Computed values

According to DFT (r2SCAN), LiBaF3 (space group Pm-3m) has a cohesive energy of 5.05 eV per atom.
In the lab, ScF3 (Pm-3m) shows a refractive index of 1.401 (at 589 nm). According to r2SCAN with independent particles and HSE06's gap, at long wavelengths, ScF3 (space group Pm-3m) (on the r2SCAN structure) has a refractive index of 1.42 and a birefringence of 0.000.
Experiment gives MoSe2 (P63/mmc) a smallest direct gap of 1.55 eV (single crystal, 300 K, A exciton transition energy, exciton binding not added, piezoreflectance). At the HSEsol level, 2H-MoSe2 (space group P63/mmc) shows a calculated least direct gap of 2.00 eV.
As measured, Ba2Cu3O4Cl2 (I4/mmm) has a = 5.517, c = 13.808 Å (diffraction). At the DFT-PBEsol level, tetragonal Ba2Cu3O4Cl2 (space group No. 139) shows a lattice constant a of 5.467 Å and a lattice constant c of 13.934 Å.
According to HSEsol, 1T-VSe2 (space group P-3m1) has a spin moment of V of 1.27 μB.
According to r2SCAN+rVV10, orthorhombic Ba2TiGe2O8 (space group No. 35) has a formation energy of -2.74 eV per atom.
When MgB2 (P6/mmm) is measured, the bulk modulus is 151 GPa (X-ray powder diffraction in diamond anvil cell). According to r2SCAN0, hexagonal MgB2 has a bulk modulus of 155 GPa.
Experimentally, TaC (Fm-3m) has a = 4.44 Å (rock-salt). At the BLYP level, rock-salt TaC shows a lattice constant a of 4.524 Å.
As measured, ZnCO3 (R-3c) has a volume of 9.39 Å³/atom (diffraction). According to optB88-vdW, smithsonite (ZnCO3) (space group No. 167) has a volume of 9.6 Å³ per atom.
According to r2SCAN+D4, CsInCl3 (space group I4/m) has a formation energy of -1.77 eV per atom.
According to optB88-vdW, monoclinic NbSe3 (space group No. 11) has a bulk modulus of 43 GPa.
According to r2SCAN0, monoclinic Na2IrO3 (space group No. 12) has a formation energy of -1.38 eV per atom.
At the r2SCAN+D3 level, triclinic KSbSe2 (space group No. 2) shows a formation energy of -0.83 eV per atom.
In the lab, KSb (P21/c) shows a band gap of 0.9 eV. At the hybrid DFT (HSE06) level, KSb (space group P21/c) (on the r2SCAN+rVV10 structure) shows a calculated band gap of 1.23 eV.
Experiment gives TiNi (Pm-3m) a = 3.01 Å (A2, probably ordered as B2 type). At the RPBE level, B2 TiNi shows a lattice constant a of 3.038 Å.
According to rVV10, skutterudite CeOs4P12 has a volume of 16.2 Å³ per atom.
Experiment gives YbTe (Fm-3m) a volume of 32.25 Å³/atom (diffraction). According to AM05, cubic YbTe (space group No. 225) has a volume of 29.4 Å³ per atom.
Measurements on GaP (F-43m) find a C44 of 70.33 GPa (single crystal, 300 K). At the vdW-DF-cx level, zinc-blende GaP shows an elastic constant C33 of 131 GPa, an elastic constant C44 of 65.9 GPa and an elastic constant C66 of 65.9 GPa.
Experiment gives PrNi (Cmcm) a = 3.831, b = 10.543, c = 4.369 Å (diffraction, on the paper's own axes). At the vdW-DF2 level, PrNi (space group Cmcm) shows a lattice constant a of 3.941 Å, a lattice constant b of 10.933 Å and a lattice constant c of 4.511 Å.
According to B3LYP, trigonal Sr5Nb4O15 (space group No. 165) (remark: of the electrons alone, at long wavelengths) has a refractive index of 2.05 and a birefringence of 0.131.
In the lab, BaZnOS (Cmcm) shows a band gap of 3.9 eV (powder, diffuse reflectance). According to HSE06+D3, orthorhombic BaZnOS (space group No. 63) has a calculated band gap of 3.31 eV.
Measurements on AgAlTe2 (I-42d) find a band gap of 2.2 eV (chalcopyrite). According to HISS, AgAlTe2 (space group I-42d) (on the r2SCAN+rVV10 structure) has a calculated least direct gap of 2.52 eV.
In the lab, FeTe2O5Br (P21/c) shows a volume of 16.67 Å³/atom (291 K, diffraction). At the r2SCAN+D3 level, monoclinic FeTe2O5Br (space group No. 14) shows a volume of 16.7 Å³ per atom.
According to DFT-PBEsol, orthorhombic Rh2Si (space group No. 62) has a volume of 13.0 Å³ per atom.